Computed values

hexagonal PSbScTa (P-6m2, no. 187), -1.2% uniaxial strain along [1-100]; PBEsol; cell volume per atom: 19.2 Å³/atom
α-silicon nitride, +1% biaxial strain in the (0001) plane; PET-OMat-S (machine-learned potential); E(ε) − E(0): 2.957 meV/atom; mean in-plane normal stress in the tension-positive convention: 4.444 GPa
rhombohedral perovskite lanthanum gallate, +1.5% biaxial strain in the (0001) plane, other dimensions held; PET-OMAD-S (machine-learned potential) (remark: without LO-TO splitting); highest phonon wavenumber at q = 0 (without LO–TO splitting): 617 1/cm
orthorhombic Si2TiV (Immm, no. 71), +2% uniaxial strain along [001]; MACE-MPA-0 (machine-learned potential); E(ε) − E(0): 2.187 meV/atom; σ (uniaxial, tension positive): 2.481 GPa
Ba8As4OH2 (I4/mmm), on the lattice of Ba8Sb4OH2; PBEsol; elastic modulus C33: 46.29 GPa; elastic modulus C44: 10.55 GPa; VRH Poisson's ratio: 0.317
KScHf2O6 (Amm2); mBJ; harmonic mean of the directional hole effective masses: 2.056 m₀
trigonal ordered ZnS0.5Se0.5 (P3m1, no. 156), +1% biaxial strain in the (0001) plane; Stillinger-Weber (force field) (remark: without LO-TO splitting); highest phonon wavenumber at q = 0 (without LO–TO splitting): 441 1/cm
TaMo5 (Cmmm), +2% biaxial strain in the (001) plane; MACE-MPA-0 (machine-learned potential); cell volume per atom: 16.5 Å³/atom
ThCr2Si2-type Co2LaP2; PBEsol; net magnetization: 0.17 μ_B/atom [experiment: net moment 0.184 μB/atom (at 2 K, from Arrott plots of the magnetisation, on a single crystal)]
tetragonal Cu2Ni (I4/mmm, no. 139), +0.8% biaxial strain in the (001) plane; PBE; lowest zone-center optical phonon frequency (negative if imaginary): 157.2 1/cm
PbFI, sheet, -1.5% biaxial strain in its plane; HSE06; ionization potential: 7.13 eV
cubic AuF6Na2Y (Fm-3m, no. 225); revPBE; lowest zone-center optical phonon frequency (negative if imaginary): -153.3 1/cm